[DFT (PBEsol)] AlGaAgRu (F-43m): elastic constant C44 = 82.18 GPa, Drude plasma energy (mean over directions) = 6.368 eV, resistivity times mean free path, ρλ (mean over directions) = 8.942 10⁻¹⁶ Ω m², Poisson's ratio (Hill average) = 0.404
[PET-MAD-S 1.6+D3(BJ) (machine-learned potential)] InSbS3 (C2/m): volume = 24.1 Å³ per atom
[r²SCAN+D3(BJ)-ATM] double perovskite WCa3O6, +2.4% biaxial (100) strain at constant perpendicular cell length: calculated band gap = 3.58 eV; vs measured: unstrained WCa3O6 (P21/c): band gap = 3.6 eV (powder, diffuse reflectance)
[r²SCAN+SOC] Mo2Nb2CN2 (Imm2): formation energy = -0.62 eV per atom
[SevenNet-l3i5 (machine-learned potential)] TaZrYO6 (P4_2nm): shear modulus (Hill average) = 78.17 GPa, Young's modulus (Hill average) = 205.8 GPa, elastic constant C11 = 230.5 GPa, elastic constant C12 = 165.8 GPa, elastic constant C13 = 130.7 GPa, elastic constant C33 = 392.4 GPa
[DFT (PBEsol)] CoTi2 (I4/mcm): density of states within about 0.2 eV of the Fermi level = 1.358 states/eV per atom
[AM05] VRuF6 (R-3): magnetic moment = 0.12 μB per atom
[rMS-RPBEl] MnBi2O6 (P-31m) (remark: not the ground state): volume = 12.9 Å³ per atom
[r2SCAN meta-GGA] GaCuLa2Sb (P4/mmm): density = 6.306 g/cm³, mean distance to the nearest neighbour = 2.730 Å, lattice constant a = 5.610 Å, lattice constant c = 4.459 Å, mean distance from the Cu site to its 2 nearest neighbours = 2.229 Å
[DFT (PBEsol)] Hf2BaAs2 (I4/mmm): bulk modulus = 58 GPa
[MACE-MPA-0 (machine-learned potential)] Cu4CdCaO6 (Pmm2): formation energy = -1.16 eV per atom
[r²SCAN+rVV10] Sn2Sc2S5 (P-3m1): volume = 22.7 Å³ per atom
[optPBE-vdW] BaCrNiAs2 (I-4m2), at 4 GPa: density of states within about 0.2 eV of the Fermi level = 0.489 states/eV per atom, spin polarisation near the Fermi level = 64.94 %, largest spin moment on one atom = 2.243 μB
[DFT (PBEsol)] Sr2Pd3 (Immm) (remark: without LO-TO splitting): highest zone-center phonon = 193 cm⁻¹
[HSEsol] Ga2In2AsP2Sb (P2), at 0.5 GPa: calculated smallest direct gap = 0.542 eV
[DFT (PBEsol)] ZrBi2CaO6 (R-3): formation energy = -2.26 eV per atom